DFT results

formula, symmetry, case, lab value, method, remark, result
AsNSr6, C2/m, "-3% strain along the [100] axis, no transverse cell relaxation", -, DFT-r2SCAN, -, N(E) within ~0.2 eV of E_F 0.759 states/eV per atom; strain energy 5.597 meV atom⁻¹; axial stress under uniaxial loading (tensile positive) -1.466 GPa
CaPSc, P4/nmm, -, -, WC, -, calculated VBM–CBM gap 0.00 eV
cubic antiperovskite BiCa3N, -, at a pressure of 2 GPa, BiCa3N (Pm-3m) at ambient pressure: volume 23.36 Å³/atom (diffraction), AM05, -, average volume per atom 22.2 Å^3/atom
NaAlSi, P63/mmc, -, -, vdW-DF3-opt2, -, E_form 0.00 eV atom⁻¹
Al6WO12, R-3, -, -, DFT-r2SCAN, -, static dielectric constant κ 20.6
Li2O3Pd, C2/m, -, "a = 5.121, b = 8.844, c = 5.109 Å (X-ray powder diffraction, on the paper's own axes)", DFT-r2SCAN, -, ρ_calc 5.179 g/cc; average distance from each atom to its closest neighbor 2.032 angstrom; lattice constant a 5.111 angstrom; lattice parameter b 8.839 angstrom; unit cell dimension c 5.074 angstrom; conventional unit cell angle β 109.7 degrees
InGa2AlSb4, P-42m, +1% biaxial strain in the (001) plane, -, optB88-vdW, without LO-TO splitting, highest Γ-point phonon frequency 285 cm^-1
BaZnO2, P3121, "-3.6% uniaxial strain along [0001], other dimensions held", -, DFT-PBEsol, -, minimum optical phonon frequency ω_min at the Γ point (imaginary modes negative) 75.71 cm^-1; average electronic part of the relative permittivity 4.278; polarization-averaged long-wavelength refractive index 2.068; birefringence (n_e − n_o) 0.003
Mg3ZnSi2O8, R-3m, on the lattice of Mg3ZnGe2O8, -, r²SCAN+D3(BJ), -, calculated direct band gap 4.030 eV
BaBi2CaMg4Sb2, Cm, -, -, r²SCAN+D3(BJ), doubtful: it includes the strain energy of another functional's geometry, E_form -0.82 eV atom⁻¹
Nb3Rh, Fm-3m, -, -, DFT-PBEsol, -, N(E) within ~0.2 eV of E_F 0.685 states/eV per atom; shear modulus (VRH average) 88.87 GPa; VRH Young's modulus 234.5 GPa; energy relative to the Pm-3n phase 60.41 meV atom⁻¹; ν_H 0.320; polycrystalline P-wave velocity 5.871 km s⁻¹
GaHPRb, P63mc, in the unit cell of RbAlPH, -, DFT-HSE06, -, calculated direct band gap 2.578 eV
HfMoN4Zr2, Pmmm, -, -, AM05, -, calculated VBM–CBM gap 0.00 eV
HfZrS4, P2/m, -, -, DFT (LDA), doubtful: it includes the strain energy of another functional's geometry, E_form -1.67 eV atom⁻¹
CdF4Mg, I41md, -, -, optB86b-vdW, doubtful, directionally averaged hole effective mass (harmonic mean) 2.481 m₀
AgGa3In2S4Se4, P2, -, -, DFT-HSE06, -, calculated VBM–CBM gap 1.21 eV
cubic SZn, -, -, volume 19.09 Å³/atom (diffraction), vdW-DF-C09, -, average volume per atom 19.9 Å^3/atom
BaO4W, P21/m, -, BaO4W (I41/a): formation enthalpy -1703 kJ/mol (298 K), DFT-PBEsol, -, E_form -2.65 eV atom⁻¹
r-BN, R3m, +1% uniaxial strain along [11-20], unstrained BN (F-43m): volume 5.91 Å³/atom (diffraction), DFT (LDA), -, average volume per atom 8.6 Å^3/atom
Ag2Al3PdZr3, P-62m, -, -, HSEsol, -, average volume per atom 17.9 Å^3/atom
CdO3Sr2, I4/mmm, at a pressure of 8 GPa, -, HSE06+BSE, -, refractive index at λ = 589 nm from the Bethe–Salpeter equation 2.198
Al3Co2Ru, P4/mmm, -, -, r²SCAN+rVV10, -, calculated VBM–CBM gap 0.00 eV
V3Co2Ir, C2/m, -, -, MACE-MPA-0 (machine-learned potential), -, shear modulus (VRH average) 79.21 GPa; VRH Young's modulus 211.5 GPa; highest phonon frequency at q = 0 for the cell used in the calculation 252.3 cm^-1; ΔE_mix vs. P4/mmm VIr and P4/mmm VCo -19.56 meV atom⁻¹; ν_H 0.335; polycrystalline P-wave velocity 5.578 km s⁻¹
CdS2SeZn2, R3m, -, -, Stillinger-Weber (force field), -, average volume per atom 22.2 Å^3/atom